crystal, space group, functional, remark, result, expt.
defect chalcopyrite zinc indium selenide, -, HSE, -, computed VBM–CBM gap 1.96 eV, band gap = 1.82 eV
Cs2SiS3(110) surface, C2/m, r²SCAN+rVV10, perhaps lowered by a distortion, γ_surf 0.27 J/m2, -
CeIr3B2, P6/mmm, r²SCAN, -, atomic volume 13.6 Å3/atom, volume = 13.48 Å³/atom (diffraction)
In4Sb3Se(103) surface, I-42m, r²SCAN+rVV10, -, γ_surf 0.46 J/m2, -